Computed values

* alpha-nickel monosulfide (space group No. 194): BEEF-vdW calculated band gap 0.00 eV; vs lab value: band gap 0.15 eV (hexagonal NiAs-type, low-temperature phase, single crystal, optical reflectivity)
* B1 strontium monoselenide: B3LYP calculated band gap 3.66 eV; vs lab value: band gap 3.81 eV (single crystal, optical spectra)
* spinel silver(I) molybdate, based on the r2SCAN crystal structure: DD-RSH-CAM with spin-orbit coupling calculated band gap 4.62 eV; vs lab value: optical gap 3.38 eV (the highest of five samples, the lowest being 3.30 eV, at an unstated temperature, by diffuse reflectance, on a powder)
* HgCdSBr (space group Cmmm), on the r2SCAN+rVV10 structure: HSE06 calculated band gap 0.00 eV; vs lab value: HgCdSBr (orthorhombic): band gap 2.41 eV
* orthorhombic lanthanum orthoferrite: HSE06+D3 calculated band gap 3.64 eV
* jacobsite (Mn ferrite), geometry: r2SCAN+U: G0W0 from HSE06 calculated band gap 2.36 eV; vs lab value: MnFe2O4 (Fd-3m): optical gap 1.5 eV (nanostructure, 6 nm, diffuse reflectance)
* La₃CuO₂S₃ (space group No. 62), based on the r2SCAN crystal structure: DD-r2SCANH with spin-orbit coupling calculated band gap 2.09 eV
* CdSb-type zinc monoantimonide, based on the r2SCAN crystal structure: LC-ωPBE calculated band gap 4.37 eV; vs lab value: band gap 0.56 eV (orthorhombic, 0 K)
* Na2ZnSn2S6 (space group Fdd2), on the r2SCAN+rVV10 structure: PBE0 calculated band gap 3.52 eV; vs lab value: band gap 2.71 eV (orthorhombic)
* wurtzite InN (space group P63mc): BLYP calculated band gap 0.00 eV; vs lab value: band gap 0.7 eV (approximate)
* zinc chromite (space group No. 227): r2SCAN+U calculated band gap 3.09 eV
* LuLF (space group No. 88): B3LYP calculated band gap 10.08 eV; vs lab value: band gap 10.4 eV (scheelite, single crystal)